| Crystal | Symmetry | Case | Method | Remark | Static relative permittivity | observed |
|---|---|---|---|---|---|---|
| trigonal SrCa2Mg6Sb6 | #162 | - | DFT (PBEsol) | - | 16.7 | - |
| triclinic calcium pyrovanadate | #2 | -1% (001) biaxial strain | DFT (PBEsol) | - | 13.6 | - |
| rhombohedral In6WO12 | #148 | -1.2% [0001] uniaxial strain | DFT (PBEsol) | - | 40.1 | - |
| rhombohedral ordered Mg0.2Cd0.2Zn0.6S | #160 | - | DFT (r2SCAN) | - | 8.3 | - |
| La4S2TeSeH4 | C2/m | +1.5% biaxial strain in the (010) plane | DFT (PBEsol) | - | 15.6 | - |
| orthorhombic CuGeNO | #26 | - | r2SCAN+D3(BJ)-ATM | - | 8.2 | - |
| Rb2AuCl | R-3m | - | DFT (PBEsol) | - | 6.0 | - |
| LiLa2AuO2Se2 | P-4m2 | - | DFT-LDA | doubtful | 20.2 | - |
| cubic Zr4Rh4Bi3Sb | #215 | - | DFT (PBEsol) | doubtful | 24.7 | - |
| trigonal B2Al2P3As | #156 | - | DFT-LDA | doubtful | 11.1 | - |
| monoclinic Mg2S3O | #4 | - | DFT (PBEsol) | - | 12.4 | - |
| weberite-type La3TaO7 | Cmcm | -3% uniaxial strain along [010], other dimensions held | DFT (PBEsol) | - | 37.8 | - |
| triclinic Zn3InAlSe3S3 | #1 | - | DFT (PBEsol) | - | 9.9 | - |
| tetragonal ordered SrZr0.5Ti0.5N2 | #99 | - | DFT (PBEsol) | doubtful: two programs disagree under PBEsol | 26.9 | - |
| triclinic GaPS2TeSe | #1 | at the lattice parameters of AlPS2TeSe | DFT (r2SCAN) | - | 9.1 | - |
| geikielite (MgTiO3) | R-3 | -1.2% uniaxial strain along [1-100] | DFT (r2SCAN) | - | 17.7 | unstrained MgTiO3 (R-3): static permittivity = 18.2 (microwave dielectric measurement) |
| CsKRb2Li4Te4 | I4mm | +0.75% biaxial strain in the (001) plane | DFT (r2SCAN) | - | 8.4 | - |
| tetragonal sodium cadmium phosphate | #82 | - | DFT (r2SCAN) | - | 5.7 | - |
| CaBiO2Cl | Cmcm | - | DFT (PBEsol) | - | 23.1 | - |
| zircon-type yttrium orthovanadate | - | - | DFT (r2SCAN) | - | 11.2 | static permittivity = 11.03 (polycrystal, microwave TE01δ resonator) |
| cubic LiTaIrAl | #216 | (001)-plane biaxial strain: +4.5%, cell clamped out of plane | DFT (PBEsol) | doubtful | 39.2 | - |
| tetragonal LiLa2AuO2Te2 | #115 | - | DFT (r2SCAN) | - | 20.6 | - |
| Mg2Cd3S5 | R3m | - | DFT (PBEsol) | - | 8.3 | - |
| orthorhombic ordered In0.4Ga0.6P0.8As0.2 | #44 | - | DFT (r2SCAN) | - | 12.6 | - |
| rhombohedral CaBi2SnO6 | #146 | ε = +1% along [11-20], all other strain components zero | DFT (PBEsol) | - | 36.6 | - |
| triclinic In2AlGa3N6 | #1 | - | DFT (r2SCAN) | - | 10.7 | - |
| orthorhombic Ca2ZnPAs | #36 | - | DFT (PBEsol) | doubtful | 17.5 | - |
| M-type lutetium tantalate | #15 | ε = -1.5% along [001], all other strain components zero | DFT (PBEsol) | - | 19.4 | unstrained LuTaO4 (M'-type fergusonite, P2/a, P2/c): static permittivity = 16.2 (ceramic, 300 K, infrared reflectivity fit) |
| rhombohedral K2H6PbO6 | #148 | - | DFT (r2SCAN) | - | 7.3 | - |
| cubic scandium niobate | #216 | at the lattice parameters of AlNbO4 | DFT (r2SCAN) | - | 5.9 | - |
| tetragonal Cs2SnCl5I | #107 | at the lattice parameters of Cs2GeCl5I | DFT (PBEsol) | - | 7.7 | - |
| InGa3AlP5 | R3m | - | DFT (PBEsol) | doubtful | 12.6 | - |